DFT results

With DFT (LDA), we obtain for monoclinic ordered Tl2S0.5Se0.5 (No. 12) an electronic density of states near the Fermi level (within about 0.2 eV) of 0.094 states/eV per atom.
Calculations on Be8HfZr3 (Fmmm) with DFT-r2SCAN yield an electronic density of states near the Fermi level (within about 0.4 eV) of 0.595 states/eV per atom.
With DFT-PBEsol, we obtain for orthorhombic Mn5Ga (No. 65) ((001) plane strained biaxially by +1%, remaining dimensions unchanged) an avg. NN distance r_NN of 2.389 Å, a shortest center-to-vertex distance in the Ga coordination polyhedron of 2.523 Å and a first-shell Ga bond distance (max.) of 2.975 Å.
With SCAN, we obtain for MnIn2 (P4/mmm) a calculated E_gap of 0.00 eV.
With DFT-r2SCAN, we obtain for rhombohedral CaZrO3 (No. 167) a volume of 13.2 A^3/atom. In experiments on CaZrO3 (Pm-3m), the volume is 12.99 Å³/atom (diffraction).
With DFT-PBEsol, we obtain for orthorhombic In2CuMnS4 (No. 42) a unit cell dimension a of 7.940 Å, a b of 7.954 Å, a unit-cell parameter c of 11.08 Å, a mass density of 4.520 g/cm^3 and an avg. NN distance r_NN of 2.362 Å.
With DFT-PBEsol, we obtain for tetragonal CrPd3 (No. 139) (-1.6% equibiaxial strain in (001)) an electronic density of states near the Fermi level (within about 0.2 eV) of 1.272 states/eV per atom, a spin polarisation of the electronic states near the Fermi level of 56.06 %, a maximum atom-resolved spin moment of 2.601 μ_B, an E_MAE (easy axis > 0) of -0.028 meV per atom, a K_MCA (> 0 for an easy axis) of -0.326 MJ/m³ and a M_orb for the most magnetic atomic species of 0.029 μ_B.
With DFT (LDA), we obtain for cubic Cr11Si5 (No. 221) (remark: doubtful: it includes the strain energy of another functional's geometry) an enthalpy of formation of -0.09 eV atom⁻¹.
Calculations on cubic C4H12Br4FeAs (No. 216) with rVV10 yield an enthalpy of formation of -0.36 eV atom⁻¹.
With r2SCAN+rVV10, we obtain for Cr4AlN3 (P63/mmc) (on the lattice of Ti4AlN3) an electronic density of states near the Fermi level (within about 0.4 eV) of 0.381 states/eV per atom, a spin polarisation of the electronic states near the Fermi level of 20.32 % and a maximum atom-resolved spin moment of 2.923 μ_B.
Calculations on tetragonal WPd6Ga (No. 123) (+2% equibiaxial strain in (100)) with DFT-HSE06 yield a calculated E_gap of 0.00 eV.
Calculations on Na2ZnSnCl6 (R3) with DFT-HSE06 yield a calculated lowest direct bandgap of 4.076 eV.
Calculations on hexagonal NbSe2 (No. 186) with DFT (LDA) (remark: doubtful: it includes the strain energy of another functional's geometry) yield an enthalpy of formation of -0.89 eV atom⁻¹.
With DFT-r2SCAN, we obtain for tetragonal SrAu4Sb4 (No. 87) (remark: doubtful: it includes the strain energy of another functional's geometry) an enthalpy of formation of -0.31 eV atom⁻¹.
Calculations on ZrAuAg (I4mm) with DFT-PBEsol yield a volume of 18.3 A^3/atom.
Calculations on Ga2S3 (I41md) with DFT-HSE06 yield a volume of 24.7 A^3/atom. When Ga2S3 (Cc) is measured, the volume is 21.34 Å³/atom (294 K, diffraction).
With DFT-HSE06, we obtain for orthorhombic Zn3Hg2S4Te (No. 44) a volume of 23.9 A^3/atom.
Calculations on cubic Sc3In with DFT-HSE06 yield a volume of 23.4 A^3/atom. When Sc3In (P63/mmc) is measured, the volume is 23.13 Å³/atom (diffraction).
With DFT-r2SCAN, we obtain for monoclinic Pd3Co2In2 (No. 12) (+1.5% equibiaxial strain in (100)) a net spin moment of 0.57 μ_B/atom.
With DFT-r2SCAN, we obtain for tetragonal InTe (No. 140) (uniaxial [001] strain of +1.6%) a median optical excitation energy of 3.241 eV, an energy difference ΔE with respect to the unstrained lattice of 1.287 meV per atom and a uniaxial stress σ (positive in tension) of 0.803 GPa.
With DFT-PBEsol, we obtain for Ag3Mn3VS8 (R-3m) (+1.5% biaxial strain in the (0001) plane, other dimensions held) an electronic density of states near the Fermi level (within about 0.4 eV) of 0.555 states/eV per atom, a spin polarisation of the electronic states near the Fermi level of 20.93 %, a maximum atom-resolved spin moment of 3.341 μ_B, an energy difference ΔE with respect to the unstrained lattice of 2.783 meV per atom and a mean biaxial stress (tension positive) of 1.646 GPa.
Calculations on LaNiBi2 (P4/nmm) with DFT-r2SCAN yield a volume of 26.3 A^3/atom.
Calculations on TiTaCo5Pt (Pmm2) with DFT-PBEsol (remark: doubtful: the average over energy may be far from the value at the Fermi level itself, and can even change the other way) yield an electronic density of states near the Fermi level (within about 0.2 eV) of 0.937 states/eV per atom.
Calculations on orthorhombic Zr2Ti2Hg (No. 65) with r2SCAN+SOC yield an electronic density of states near the Fermi level (within about 0.2 eV) of 1.125 states/eV per atom.